MoWSSe3 (P3m1), +3% shear strain between [1-100] and [11-20] by HSE06@PBE → theoretical direct gap Eg,dir 2.048 eV
ordered GeSe0.5Te0.5 (Cm) by r²SCAN → shortest Se nearest-neighbour distance 2.609 Å, d_max from Se to its first coordination shell 3.243 Å
SnTiSe4, atomically thin sheet by PBE → electron work function 5.69 eV
LuScO3 (R32) by r2SCANh → theoretical energy band gap 5.86 eV
W3NbS7Se (P3m1), +0.8% uniaxial strain along [11-20] by r2SCAN+D3(BJ) → theoretical energy band gap 0.00 eV
chalcopyrite AlCuTe2, -1.2% uniaxial strain along [110] by PBE → energy difference ΔE with respect to the unstrained lattice 0.866 meV per atom, σ (uniaxial, tension positive) -0.802 GPa
PbHfCd2O6 (I4/m) by HSE06@PBE → theoretical energy band gap 1.95 eV
LiCsO (Cmcm) by PBE+U+D3 → mh* (harmonic average over directions) 2.548 m_0, arithmetic mean of the Voigt and Reuss shear moduli 4.54 GPa, E_VRH 12.72 GPa, ν_VRH 0.401, longitudinal wave velocity of the polycrystalline aggregate 2.868 km s⁻¹
cuprite-type Ag2O, +1.2% shear strain between [001] and [110] by PBEsol → energy difference ΔE with respect to the unstrained lattice -0.047 meV per atom, τ -0.047 GPa
Hg2O (Pn-3m) by revPBE (remark: doubtful) → electronic density of states near the Fermi level (within about 0.2 eV) 0.231 states/eV per atom
Cu2YLaSb4 (P4mm), +2.4% uniaxial strain along [100], other dimensions held by PBEsol → theoretical energy band gap 0.00 eV
hexagonal GaInO3 (P6_3/mmc), +1% biaxial strain in the (0001) plane by PBEsol (remark: without LO-TO splitting) → ω_max(Γ) 651 cm^-1
NbTiSr2O6 (P4/mmm), +0.8% biaxial strain in the (110) plane by PBEsol → V/N 12.6 Å3/atom
MnBr2 (C2/m) by LDA (VWN) → theoretical energy band gap 1.33 eV; vs lab value: MnBr2 (P-3m1): band gap = 4.4 eV (film, 1 layer, 1.7 K, scanning tunnelling spectroscopy)
SnGeSeTe (Pm) by rev-vdW-DF2 → V/N 27.8 Å3/atom
AlB5N6 (P-6m2) by PBE+D3(BJ) → V/N 10.2 Å3/atom